r²SCAN gives Cs2Zn2AsP in P-6m2 (1 + 1 superlattice) a hole mass (harmonic mean over directions) of 0.174 m_e, a shear modulus (Hill average) of 24.82 GPa, a Young's modulus (Hill average) of 60.63 GPa, a highest zone-centre vibration of the computed cell of 280.8 cm⁻¹, a Poisson's ratio (Hill average) of 0.221 and a longitudinal speed of sound in a polycrystal of 3.834 km/s.
HSE gives HfZrB4 in P6/mmm (2 + 2 superlattice) an elastic constant C33 of 474.8 GPa, an elastic constant C44 of 275.7 GPa, a Poisson's ratio (Hill average) of 0.122, a longitudinal speed of sound in a polycrystal of 8.348 km/s, a transverse speed of sound in a polycrystal of 5.478 km/s and an elastic Debye temperature of 828.9 K.
r2SCAN-L predicts that CdAlPt4Ca4 in Pmmm (m/n superlattice, m = 1, n = 1) (remark: doubtful: it includes the strain energy of another functional's geometry) has a formation energy of -0.93 eV per atom.
MACE-MPA-0+D3(BJ) (machine-learned potential) gives CsTlNiSe2 in Imm2 a highest zone-centre vibration of the computed cell of 278.3 cm⁻¹.
MACE-MPA-0 (machine-learned potential) predicts that AgPt2 in P-3m1 has a formation energy of -0.01 eV per atom.
LDA gives InAuHf in F-43m an electron effective mass of 0.32 electron masses.
r²SCAN predicts that CdZnPt4Ca4 in Pmmm (m/n superlattice, m = 1, n = 1) has a density of states within about 0.4 eV of the Fermi level of 0.370 states/eV per atom.
GGA-PBEsol predicts that Ni3Ta2 in P4/nmm has a formation energy of -0.31 eV per atom.
MS-B86bl predicts that RhIr2Co2 in P4/m (m/n superlattice, m = 1, n = 1) (remark: doubtful: it includes the strain energy of another functional's geometry) has a formation energy of 0.06 eV per atom.
WC predicts that Mg2C3 in C2/m (remark: doubtful: it includes the strain energy of another functional's geometry) has a formation energy of 0.18 eV per atom. In the lab, Mg2C3 (Pnnm) shows a formation enthalpy of 79.5 kJ/mol (298 K).
GGA-PBEsol predicts that Zn2Nb3Ta3 in R32 (m/n superlattice, m = 1, n = 1) has a density of states within about 0.4 eV of the Fermi level of 1.239 states/eV per atom.
MS0 predicts that LuScH2Br4 in P-3m1 (2 + 2 superlattice) has a hole mass (harmonic mean over directions) of 2.248 m_e.
HSE03 gives Bi2Eu2Sr in P-3m1 a largest spin moment on one atom of 6.733 μB.
optB88-vdW gives VSe2 in R3m (remark: doubtful: it includes the strain energy of another functional's geometry) a formation energy of -0.73 eV per atom.
SevenNet-l3i5 (machine-learned potential) gives cubic perovskite AlYO3 a formation energy of -3.19 eV per atom. As measured, AlYO3 (perovskite, Pnma) has a formation enthalpy of -1813.4 kJ/mol (298 K).
PET-OMat-S (machine-learned potential) predicts that YLuNi4Sb2 in P-3m1 (2 + 2 superlattice) has a formation energy of -0.59 eV per atom.
rVV10 predicts that a sheet of Mg2Ga2S5 (two layers, parallel, S over a deeper S) has a binding energy of the two layers of 0.323 J/m².
GGA-PBEsol gives BaAg2As2 in I4/mmm a density of states within about 0.4 eV of the Fermi level of 0.366 states/eV per atom.
GGA-PBEsol predicts that RhIrTi in P2/m (m/n superlattice, m = 1, n = 1) has a bulk modulus of 265 GPa.
r²SCAN predicts that Hf2ZnN in R-3m has a formation energy of -1.10 eV per atom.
HISS gives CoRu2Sc3 in Cmmm a density of states within about 0.4 eV of the Fermi level of 0.423 states/eV per atom.
GGA-PBEsol predicts that Sn2Au in Fm-3m has a formation energy of -0.15 eV per atom. In experiments on Sn2Au (ε, Pbca), the formation enthalpy is -42.43 kJ/mol (273 K).
LDA predicts that Rb3Cs3TeSe5 in P31m (m/n superlattice, m = 1, n = 1) has a highest zone-centre vibration of the computed cell of 230.7 cm⁻¹ and a median energy of the optical transitions of 5.073 eV.
GGA-PBEsol gives Co2LaBC in I4mm a formation energy of -0.40 eV per atom.
HSE predicts that a freestanding sheet of NpO2F2 (parallel-stacked bilayer, O on top of F) has a magnetic moment of 0.20 μB per atom.
HSEsol gives CdMgRbCsSb2 in Pmm2 (m/n superlattice, m = 1, n = 1) a bulk modulus of 21 GPa.
r2SCAN+D3(BJ) predicts that 1T-PtSe2 in P-3m1 has a volume of 21.0 Å³ per atom. In the lab, PtSe2 (P-3m1) shows a volume of 20.18 Å³/atom (diffraction).
PBEsol+DMFT gives Pt2TiSe3S3 in R3 (m/n superlattice, m = 1, n = 1) a calculated band gap of 0.98 eV.
HSE predicts that SnInCo in P4/nbm (m/n superlattice, m = 2, n = 2) has a formation energy of 0.17 eV per atom.
TASK predicts that SnIn2AgSr in I4mm has a density of states within about 0.4 eV of the Fermi level of 0.190 states/eV per atom.
r²SCAN predicts that CrNbB3 in C2/m (m/n superlattice, m = 2, n = 2) has a density of states within about 0.4 eV of the Fermi level of 0.325 states/eV per atom, a spin polarisation near the Fermi level of 20.53 % and a largest spin moment on one atom of 2.147 μB.
v2-sregTM predicts that Al2MgSe4 in I-4 (remark: doubtful) has a hole mass (harmonic mean over directions) of 1.358 m_e.